Computed values

[vdW-DF2] trigonal CsSrSbBr6 (space group P312, no. 149), (11-20) facet, t_film = 15.2 Å (remark: doubtful: the cells may differ in a second way, such as a distortion that only some of them made, so their differences needn't come from the stated change): electron affinity = 3.95 eV
[vdW-DF3-opt1] monoclinic CuBiO3 (space group P21/c, no. 14), (001) facet, t_film = 16.7 Å: electron affinity = 5.07 eV
[HSE] AgSbS2 (space group Pnma), (100) surface, 12.4 Å film: electron affinity = 4.77 eV
[r²SCAN+D4] trigonal CaMg5As4 (space group P-3m1, no. 164), (11-20) facet, t_film = 8.6 Å: electron affinity = 3.11 eV
[HSE] tetragonal Cs4RuO4 (space group I4/m, no. 87), (100) facet, t_film = 4.3 Å (remark: not the ground state): electron affinity = 1.13 eV
[HSE12+SOC] monoclinic Li2NbO3 (space group C2/m, no. 12), (010) facet, t_film = 8.8 Å: electron affinity = 2.18 eV
[EV93] monoclinic SnSe (space group P21/m, no. 11), 2D sheet, 2 layers thick (remark: doubtful: the cells may differ in a second way, such as a distortion that only some of them made, so their differences needn't come from the stated change): electron affinity = 2.87 eV [measured: SnSe (orthorhombic (GeS-type, Pnma)): electron affinity = 4.03 eV ((100) face, photoemission plus optical absorption)]
[GGA-PBEsol] monoclinic CuZnGaSe3 (space group Cm, no. 8), (010) facet, t_film = 5.9 Å: electron affinity = 4.33 eV
[r²SCAN+rVV10] monoclinic Na2CN2 (space group C2/m, no. 12), (010) facet, t_film = 9.9 Å: electron affinity = 1.27 eV
[GGA-PBEsol] orthorhombic ordered CdS0.6Se0.4 (space group Imm2, no. 44), (100) facet, t_film = 8.4 Å: electron affinity = 4.34 eV
[r²SCAN] orthorhombic ordered Mg0.75Zn0.25O (space group Imm2, no. 44), (100) facet, t_film = 7.0 Å: electron affinity = 2.43 eV
[GGA-PBEsol] trigonal Rb2LiRhBr6 (space group P-3m1, no. 164), (10-10) facet, t_film = 18.9 Å: electron affinity = 3.74 eV
[r²SCAN+rVV10] LiCrSe2 (space group P-3m1), (11-20) surface, 10.9 Å film: electron affinity = 4.98 eV
[HISS] orthorhombic SrHN (space group Cmcm, no. 63), (100) facet, t_film = 12.9 Å: electron affinity = 0.98 eV
[GGA-PBEsol] monoclinic Rb2TiBr4I2 (space group C2/m, no. 12), (010) facet, t_film = 11.2 Å: electron affinity = 4.81 eV
[HSEsol] NbO2I, Br substituting for I in a sheet, 25% Br (remark: doubtful): electron affinity = 4.73 eV